Computed values

[DFT-r2SCAN] B4Fe2V (Immm), (114) slab: workfunction = 4.51 eV
[r2SCAN, against HSE06's band edges] La3BiO6 (R-3), interstitial P: donor level below the CBM = 1.99 eV, defect acceptor level above the valence band edge = 1.88 eV, deepest defect level measured from the nearest band edge = 1.88 eV
[DFT-r2SCAN] Pd5Te7 (C2/m): net magnetic moment μ = 0.00 μ_B/atom
[DFT-r2SCAN] Au16MoY15 (Fm-3m): mean atomic volume = 22.7 A^3/atom
[r2SCAN+rVV10] CaGaGe (P63/mmc): mean atomic volume = 21.8 A^3/atom; vs measured: volume = 22.31 Å³/atom (diffraction)
[DFT-r2SCAN] half-Heusler CoNbSb: rigidity modulus = 58 GPa, modulus of elasticity = 156 GPa
[HSE06+D3] CuAu-I AlAs2Ga: calculated lowest direct bandgap = 2.04 eV, calculated electronic band gap E_g with SOC included = 1.85 eV, density ρ = 4.63 g cm⁻³, ΔE vs. competing phases = 5 meV/atom
[r2SCANh] Cu8In7RhS8Se8 (C2): calculated electronic band gap = 0.00 eV
[r2SCANh] Bi12CaO38Sr7 (R3): calculated electronic band gap = 1.54 eV
[DFT-r2SCAN] B2TaW (Amm2): crystal elongation from the Wulff construction = 1.03, particle flatness (Wulff model) = 1.01, proportion of the equilibrium particle surface occupied by the dominant facet type = 58.7 %, Wulff-averaged surface energy = 2.91 J/m², E_f of a 5 nm nanoparticle = -0.388 eV/atom, sphericity Ψ of the equilibrium particle shape = 0.92
[r2SCAN+rVV10] AuIn15S8Se16 (Cm): mean atomic volume = 32.1 A^3/atom
[r2SCAN, quasi-harmonic to first order] O4SrY2 (Pnma): average linear CTE at 300 K (r2SCAN) = 10.3 ppm/°C, mean α_L (r²SCAN, 300–1000 K) = 11.3 ppm/°C, thermodynamic Gruneisen parameter γ_th at T = 300 K from the r2SCAN meta-GGA = 1.52, r2SCAN thermal pressure coefficient at 300 K = 3.59 MPa/K; vs measured: linear thermal expansion coefficient = 10.9 10⁻⁶/K (300 to 1273 K, high-temperature powder XRD)
[DFT-r2SCAN] orthorhombic BaCu2Se2: calculated lowest direct bandgap = 0.99 eV; vs measured: optical gap = 1.8 eV (roughly, at room temperature, by optical transmission and diffuse reflectance, on a polycrystal)
[DFT-r2SCAN] PtO (P42/mmc): formation energy = -0.40 eV/atom; vs measured: formation enthalpy = -71.2 kJ/mol (298 K)
[r2SCANh] HgMg2S4Zn (I-42m): net magnetic moment μ = 0.00 μ_B/atom
[DFT-r2SCAN] Hg3Ti5 (Cmmm): mean atomic volume = 18.3 A^3/atom
[DFT-HSE06] La16Mo7O44(SeO4) (Cm): calculated electronic band gap = 4.97 eV
[DFT-HSE06] Nb3O (R-3c): calculated electronic band gap = 0.00 eV
[the study of a defect (r2SCAN, against HSE06's band edges)] FeSi-type RuSi, interstitial Ga (Ga(i)): E_f(defect) at E_F = (E_V + E_C)/2 for the most favorable chemical potentials = 5.28 eV, energy to form the interstitial from its elemental reservoir at a mid-gap Fermi level = 4.99 eV
[G₀W₀@r2SCAN] BiErO3 (R3c) (remark: 4f levels left out): calculated G₀W₀ quasiparticle band gap = 4.58 eV
[the study of a defect (r2SCAN, against HSE06's band edges, with one trapped carrier's self-interaction removed)] tetragonal LaVO4 (I41/amd), Ti on V's site: E_f(defect) at E_F = (E_V + E_C)/2 for the most favorable chemical potentials = 0.96 eV
[HSEsol] Ag4In4MgTe16Zn7 (I-4): mean atomic volume = 30.6 A^3/atom
[r2SCAN+D4] Al2Zn (P-3m1): compression modulus = 94 GPa
[DFT-r2SCAN] Rh2SnV (I4/mmm): mean atomic volume = 15.2 A^3/atom; vs measured: volume = 15.04 Å³/atom (diffraction)